Computed values

When a Zn atom (bonded to 5 O; to 4 O without the defect; 2.91 Å from the defect) at interstitial H (charge -1; as a hydroxyl; nearest metals Zn at 2.5 Å, Zn at 2.6 Å, In at 2.7 Å, In at 2.9 Å and Zn at 2.9 Å) in amorphous multicomponent oxide with In, Ga and Zn cations in a mole ratio of 2:1:3 is calculated with HSE06 on r2SCAN geometries (remark: such values missed their lab check; a learned potential made the glass; it may ionize in a larger cell; metals trap two of the electrons, and in HSE06 such forms are almost never as stable as charge +1), the C_Q (e²qQ/h) of ⁶⁷Zn is 21.0 MHz.
We ran r2SCAN on the migration of a lattice Al atom into a neighboring V_Al site in AlAu (P2_1/m) (hop of 2.94 Å from Al Wyckoff position 2e (closest atom Au, 2.59 Å away) to a symmetry-equivalent position, Δr = (-0.11, -0.5, 0.36) in reduced coordinates of the β = 92° cell) (remark: not checked against measurements) and found that its migration barrier is 0.71 eV.
When one added water molecule (whole or as two hydroxyls) in amorphous In-Zn oxide (In:Zn = 5:1) (at a site beside a void where it rests at charge 0 as two hydroxyls, with O bonded to In at 2.14 Å, In at 2.16 Å, and O bonded to In at 2.29 Å, In at 2.29 Å, In at 2.34 Å, Fermi level at the conduction band minimum, against water vapour) is calculated with HSE06 (remark: a learned potential made the glass; not checked against measurements, and a related check on crystals missed; without dispersion; one site in one model; includes a lasting rearrangement of the glass), the E_f (q = 0) is -0.91 eV.
We ran r2SCAN on wurtzite AlN alloyed with Ca and Ti at 16.7% and 16.7% of the cation sites, respectively ((0001) epitaxial film, -3% biaxial strain, alloy modeled by one Al32Ca8Ti8N48 SQS) (remark: the same calculation in r2SCAN+rVV10 missed its lab check) and found that its high-frequency relative permittivity ε_∞ perpendicular to c is 5.13 and its ε_∞,∥ is 5.33.
We ran r2SCAN on an N atom (bonded to 5 Ti at 2.06 to 2.10 Å; 3.0 Å from the defect's centre; 4.3 Å into the electrode from the electrode's outer plane) at an N vacancy (4.3 Å into the electrode from the electrode's outer plane) in a stack of TiN(001)/a-HfO2/TiN(001) MIM structure with 5.2 added oxygen atoms per nm² (remark: one small model of the interface; the stack has a lower, rebuilt form; includes a wider rearrangement of the stack) and found that its ground-state Bader charge of N is -1.72 e.
We ran r2SCAN on interstitial Ar in rutile SnO2 (P42/mnm) and found that its nearest-neighbour Ar–Sn distance, charge state +2 is 2.46 Å and its nearest-neighbour Ar–O distance, charge state 0 is 2.37 Å.
When a Ga atom (with a share of the trapped electrons; neighbours O at 1.86, 1.91 and 1.91 Å; nearest metal Zn at 2.49 Å; 1.87 Å from the defect) at an O vacancy (charge 0; the missing O was bonded to 1 Ga and 2 Zn; nearest metals Zn at 1.7 Å, Ga at 1.9 Å, Zn at 2.5 Å, Zn at 3.3 Å and Ga at 3.8 Å) in amorphous InGaZnO4 of low density (5.53 g/cm³) is calculated with HSE06 on r2SCAN geometries (remark: such values missed their lab check; a learned potential made the glass; it may ionize in a larger cell), the ⁷¹Ga quadrupolar coupling constant C_Q is -16.4 MHz and the quadrupolar asymmetry parameter η_Q is 0.35.
We ran rev-vdW-DF2 on acetylacetone (enol) adsorbed on bare Pd(111) (coverage 0.95 per nm², intact) (remark: the same calculation in r2SCAN+rVV10 missed its lab check) and found that its adsorbate binding energy E_b (more negative = stronger binding) is -1.19 eV.
We ran harmonic transition-state theory on r2SCAN+rVV10//rev-vdW-DF2 on dissociation of adsorbed cyclo[C(CH3)CH2CH2CH2CH2CH2] into cyclo[C(CH3)CH2CH2CH2CH2CH]* and H* on Mo(110) (remark: the same calculation in rev-vdW-DF2 missed its lab check on barriers) and found that its log10(k_f/s⁻¹) at 200 °C is 11.9, its log10(k_f/s⁻¹) at 300 °C is 12.1, its log10(k_f/s⁻¹) at 400 °C is 12.3 and its log10 k_b (s⁻¹ per site, unit coverages) at 300 °C is 3.9.
We ran r2SCAN-D4/SMD//B3LYP-D4 with no outer waters on the aqueous conversion of [Cu(NH3)(H2O)2]⁺ (distorted T-shaped, singlet) to [Cu(NH3)(H2O)]⁺ (linear, singlet) (H₂O(l) used to balance the equation) (remark: not checked against measurements) and found that its standard ΔG at 25 °C is 0.9 kJ/mol.
When MeCHO adsorbed on amorphous SiO2 with 2.1 OSiMe3 and 2.1 OH per nm² (coverage 0.69 per nm², reacted: C3H7O (with CH3 from the surface, on Si)) is calculated with HSE06-D3//r2SCAN+rVV10 (remark: not checked against measurements; one small patch, and a learned potential made the glass; the surface is metastable, as it has a lower form; other products may be lower), the reactive adsorption energy from the gas (negative if exothermic) is -1.87 eV.
We ran r2SCAN+rVV10 on a surface In atom (bonded to 5 O, and to S of the adsorbate; 0.8 Å below the adsorbate-free surface's top heavy atom; one of 2 alike) beside reacted EtSH (split into C2H5S (on In) and H (on O)) on bare bixbyite In2O3(111) (coverage 0.56 per nm²) (remark: other products may be lower) and found that its d_min(In–O) is 2.13 Å, its longest In–O bond length is 2.33 Å and its substrate–adsorbate bond distance d(In–S) is 2.65 Å.
When a free-standing (011) film of 8 cation layers cut from non-polar orthorhombic (Pbcn) HfO2 (indexed on a 4.9 × 5.7 × 5.2 Å cell, bare) is calculated with r2SCAN on r2SCAN+rVV10 geometries (remark: not checked against measurements), the E_surf (mean of both faces) is 1.86 J/m^2, the E − E(bulk monoclinic P21/c) is 641.1 meV per cation, the energy of the parent bulk crystal relative to the bulk monoclinic (P21/c) phase is 92.7 meV per cation and the absolute difference in E_vac between the top and bottom surfaces is 0.00 eV.
When aqueous silicon–silicon bond oxidation in the SiH(SiH3)2–SiH3 cluster model of Si with peracetic acid as the oxidizer (microsolvated by 3 additional waters, 1 mol/L etchant, concerted oxidation) is calculated with ωB97M-V/SMD//B3LYP-D4 (remark: this method missed its lab check), the ΔE‡_elec(gas) contribution to ΔG‡ (25 °C) is 102.9 kJ/mol, the continuum solvation contribution to the Gibbs energy of activation at 25 °C is -45.0 kJ/mol, the zero-point component ΔE_ZPE of the Gibbs activation energy at 25 °C is -0.6 kJ/mol, the thermal enthalpy correction to ΔG‡ (excluding ZPE) at 25 °C is -0.8 kJ/mol and the −TΔS‡ at 25 °C is 51.7 kJ/mol.
We ran r2SCAN on L10 HgPt and found that its lattice constant a is 3.002 Å and its unit cell dimension c is 3.904 Å. Measurements on HgPt (P4/mmm) find a = 2.971, c = 3.825 Å (diffraction).
We ran optB88-vdW//rev-vdW-DF2 on NiCl2* + SiI3* → NiCl* + SiClI3* on NiSi2(111) (Si termination) (remark: this method puts whole depositions too far uphill) and found that its reaction energy with each species adsorbed separately is 0.42 eV.
When Pca2₁ Hf0.25Zr0.75O2 with 6.25% Ce on the cation sites (at zero stress, one Zr23Hf7Ce2O64 SQS realization, spatially uniform switching, roles of polar and spacer layers exchanged) is calculated with r2SCAN (remark: not checked against measurements; another path to the same state is lower), the activation barrier for ferroelectric switching is 68.1 meV per formula unit.
When C incorporated on the O sublattice (C_{O}) in monoclinic ZrO2 (charge -2, on the O site with 4 Zr at 2.15 to 2.27 Å, atom: O with 3 Zr at 2.01 to 2.19 Å, 2.6 Å from the defect) is calculated with HSE06 ΔSCF on r2SCAN geometries (remark: such values missed their lab check), the O 1s XPS chemical shift vs. the equivalent site in the defect-free crystal is -0.68 eV and the O 1s core-level binding energy shift relative to the average over O sites in the perfect crystal is -0.93 eV.
When gaseous MoO2 (name: molybdenum dioxide) is calculated with binary-encounter-Bethe (BEB) theory on Hartree-Fock orbitals with an ωB97M-V threshold (remark: not checked against measurements; Hartree-Fock's electronic state may differ from DFT's), the total electron impact ionisation cross-section at 10 eV is 0.171 Å², the total electron impact ionisation cross-section at 12 eV is 0.460 Å², the total electron impact ionisation cross-section at 15 eV is 1.08 Å², the total electron impact ionisation cross-section at 20 eV is 2.65 Å², the total electron impact ionisation cross-section at 30 eV is 4.81 Å² and the total electron impact ionisation cross-section at 50 eV is 6.67 Å².
We ran ωB97M-V//ωB97X-D3(BJ) on the gas-phase dissociation ZnCl2(NCMe) → ZnCl2 + MeCN (NCMe: acetonitrile) (remark: not checked against measurements) and found that its BDE at 0 K is 0.61 eV.
When the reaction Si-Si + HCl → Si-Cl + H-Si of one molecule with one Si-Si bond in a-SiC:H with 42 at.% H (modeled as Si40C44H60) (breaking one 2.28 Å bond picked to give a low-energy transition state, where the target Si bonds to 2 C and 2 Si and the outgoing Si to 3 C and 1 Si, making angles of 103°, 112° and 117° with the bond being broken) is calculated with r2SCAN+rVV10 (remark: not checked against measurements; the glass is a bond-switching model), the E(pre-reaction complex) − E(empty glass) − E(free molecule) is 0.19 eV.
When wz-Ga0.75Sc0.25N containing compensating V_cation (4.17% of cation sites) and V_N (4.17% of N sites) (zero stress, one Ga34Sc12N46 special quasirandom structure (SQS), single-domain) is calculated with HSE06 (remark: not checked against measurements), the stiffness coefficient C11 is 256 GPa, the stiffness coefficient C12 is 104 GPa, the stiffness coefficient C13 is 86 GPa, the stiffness coefficient C33 is 248 GPa and the stiffness coefficient C44 is 65 GPa.
When Al3Pt2 (P-3m1) (Al-rich by 0.2 at.%) is calculated with r2SCAN + dilute-defect thermodynamics (remark: this method missed its lab check on diffusion in compounds; a lower path may exist), the Q_eff (Pt vacancy, ∥ c, 300 °C), formation plus migration is 3.60 eV, the total effective activation energy Q_c for diffusion parallel to the c axis by the Al antisite/vacancy defect pair at 300 °C, sum of formation and migration terms is 3.72 eV, the total effective activation energy Q_c for diffusion parallel to the c axis by the Pt antisite/vacancy defect pair at 300 °C, sum of formation and migration terms is 8.13 eV, the Q_eff for c-axis diffusion via divacancies at 300 °C, E_f + E_m is 4.90 eV and the Q_eff (Pt interstitial, ∥ c, 300 °C), formation plus migration is 5.88 eV.
When B atoms dispersed at random in the lattice interstices of Ir (Fm-3m) (12.0 defects per 100 lattice sites) is calculated with r2SCAN on PBEsol geometries, the density of states at the Fermi level is 0.94 states/(eV atom).